First-principles data

- Sr3Ga2O6 (P21/c): r²SCAN0 calculated energy gap 5.4 eV
- CsNaSe (P4/nmm): HSE06 calculated energy gap 3.1 eV
- corundum-type In2O3: GW (G₀W₀@r²SCAN) calculated energy gap 3.0 eV [experiment: band gap = 3.0 eV (corundum type, approximate)]
- YInO3 (Pm-3m): evGW0 calculated energy gap 3.5 eV [experiment: YInO3 (P63cm): band gap = 3.8 eV (powder, diffuse reflectance edge)]
- GaAlSb2 (R3m): DD-RSH-CAM with spin-orbit coupling calculated energy gap 1.0 eV
- ZrSi2O6 (C2/c): HSE06 calculated energy gap 6.9 eV
- hexagonal antiperovskite Ba3SbN: G0W0 with spin-orbit coupling calculated energy gap 1.4 eV
- In2V2O7 (Cm): HSE06 calculated energy gap 2.2 eV
- NaZn2GaSe4 (I-42m): HSE06 calculated energy gap 2.4 eV
- Er2OS2 (P21/c): HSE06 (remark: 4f levels left out) calculated energy gap 3.6 eV
- Na4VO4 (P-1): HSE06 calculated energy gap 2.2 eV
- gasparite-(La) (LaAsO4): HSE06 calculated energy gap 6.4 eV
- ZnIn2Te4 (I-4): HSE06 calculated energy gap 1.7 eV [experiment: band gap = 1.4 eV (indirect, photoconductivity)]
- LiTa3O8 (Pma2), without spin polarization: r²SCANh calculated energy gap 3.8 eV
- ordered Mg0.8Cd0.2Se (R3m): HSE06 calculated energy gap 2.6 eV
- MgV2O5 (Cmcm): r²SCAN+U calculated energy gap 2.2 eV